With GGA-PBEsol, we obtain for ordered TiMo₀.₅W₀.₅Ge₂Si₂ (space group C222, orthorhombic) a longitudinal speed of sound in a polycrystal of 6.435 km/s, a transverse speed of sound in a polycrystal of 3.804 km/s and an elastic Debye temperature of 516.6 K.
With r²SCAN, we obtain for Pb2HgSnSe4 (space group P2/m) a mean distance from Se to its 6 nearest neighbours of 3.015 Å.
Calculations on a Cd dopant on a Hg site (Cd(Hg)) (site 3 of 4) in Mg₂Hg₄Se₃Te₃ (space group P1, triclinic) (on 1 of 12 sublattice sites) with GGA-PBEsol yield a substitution energy of -0.6 eV.
With r2SCAN-L, we obtain for W substituting for Ti (13-fold site) in Ti6FeIn2 (space group P-62m) (1 in 18) a density of states within about 0.4 eV of the Fermi level of 1.133 states/eV per atom.
Calculations on Sn₃PO₄F₃ (space group R3, rhombohedral) with r²SCAN yield a lattice constant a of 11.96 Å and a lattice constant c of 4.641 Å. Measurements on Sn3PO4F3 (R3) find a = 11.87, c = 4.69 Å (diffraction).
Calculations on the (110) surface of W2Mo3 (space group I4/mmm) (6.7 Å film) with HSE yield a density of states within about 0.2 eV of the Fermi level of 0.656 states/eV per atom.
Calculations on the (100) surface plane of AuSn₅P₄ (space group I4/mmm, tetragonal) (7.8 Å thick layer) with SG4 (remark: doubtful) yield a density of states within about 0.2 eV of the Fermi level of 0.399 states/eV per atom.
Calculations on the (0001) surface of Fe7Ni2 (space group P-3m1) (14.6 Å film) with r²SCAN yield a mean distance to the nearest neighbour of 2.394 Å, a distance between the film's outermost nuclei of 13.67 Å and a shortest distance between two atoms of 2.305 Å.